DFT results

Compound	Symmetry	System	Functional	Remark	Result	observed
V2NbFe	#225	-	SevenNet-0 (machine-learned potential)	-	V/N 14 Å^3/atom	-
Cu4Hg2SiGeS8	#6	ε_[100] = -0.5%, uniaxial	GGA-PBEsol	-	frequency of the lowest Γ-point optical mode (negative values denote imaginary frequencies) 32.50 1/cm	-
La3YSc4S12	Pm	-	r²SCAN	-	calculated E_g 2.1 eV	-
delafossite ScCuO2	R-3m	+1% biaxial strain in the (11-20) plane	GGA-PBEsol	-	V/N 13 Å^3/atom	unstrained ScCuO2 (R-3m): volume 12.75 Å³/atom (diffraction)
In4PAsSb2	#25	at 6 GPa	GGA-PBEsol	without LO-TO splitting	highest phonon wavenumber at q = 0 (without LO–TO splitting) 326 1/cm	-
Ag2AlAsS4	#1	-	PET-MAD-S 1.6 (machine-learned potential)	-	frequency of the lowest Γ-point optical mode (negative values denote imaginary frequencies) 36.15 1/cm	-
K2In2As2O	C2/m	-	GGA-PBEsol	-	elastic Debye temperature θ_D 222.9 K	-
PdAuAgIn	I-4m2	-	TM	-	electronic DOS in a window of about ±0.2 eV centered on the Fermi energy 0.377 states/eV per atom; mean Fermi speed 9.195 10⁵ m/s	-
Ca5Ga	#123	-	HSE	-	electronic DOS in a window of about ±0.2 eV centered on the Fermi energy 0.656 states/eV per atom	-
AgInS2	#160	-	HSE	-	calculated E_g 0.0 eV	AgInS2 (phase not stated): band gap 1.9 eV (300 K, thermal gap)
BaCaBiPO6	#146	-	SOGGA11	-	average high-frequency dielectric constant 5.137; mean long-wavelength refractive index 2.267; linear birefringence (e-ray index minus o-ray index) -0.088	-
Hg2MgSTe2	#8	-	GGA-PBEsol	-	formation energy -0.4 eV atom⁻¹	-
MgLaPt2Al2	#164	-	r²SCAN	-	frequency of the lowest Γ-point optical mode (negative values denote imaginary frequencies) 69.26 1/cm	-
Ba2Ca2As2O	#139	-	MACE-MPA-0 (machine-learned potential)	-	frequency of the lowest Γ-point optical mode (negative values denote imaginary frequencies) 62.58 1/cm	-
Bi4S4I3Cl	#8	with the lattice vectors of Bi4Se4I3Cl	r2SCAN+D3(BJ)	-	frequency of the lowest Γ-point optical mode (negative values denote imaginary frequencies) 12.58 1/cm	-
SnZrSiGeO7	#1	-	GGA-PBEsol	-	frequency of the lowest Γ-point optical mode (negative values denote imaginary frequencies) 66.04 1/cm; average high-frequency dielectric constant 4.409; mean long-wavelength refractive index 2.100	-
Cs2Mg2Si2O7	#162	-	HSE06+BSE	-	n(589 nm) with excitonic effects 1.905	-
BaCdOSe	P63mc	-	LDA	-	electron band mass 0.18 m0	-
Ag2GeO3	Cc	-	GGA-PBEsol	doubtful	hole effective mass (harmonic mean over directions) 3.685 m0	-
ordered Sn0.125Ge0.625Si0.25	#35	-	PET-OMAD-S (machine-learned potential)	without LO-TO splitting	highest phonon wavenumber at q = 0 (without LO–TO splitting) 369 1/cm	-
MgTa2C	#166	-	r²SCAN	-	e-ph resistivity at 300 K (I ∥ ab) 34.65 micro-ohm cm; phonon-limited electrical resistivity ρ_c at 300 K 29.10 micro-ohm cm; total EPC strength λ 0.288; mean free path l_e of conduction electrons at 300 K 11.31 nm	-
Pb5Sb2OTe	#123	-	N12	-	V/N 30 Å^3/atom	-
α-PbO2-type MgF2	-	-	HSE	-	calculated lowest direct band-gap energy E_dir 9.707 eV	MgF2 (P42/mnm): band gap 12.2 eV
BaK2HfSe3S	P1	-	GGA-PBEsol	without LO-TO splitting	highest phonon wavenumber at q = 0 (without LO–TO splitting) 358 1/cm	-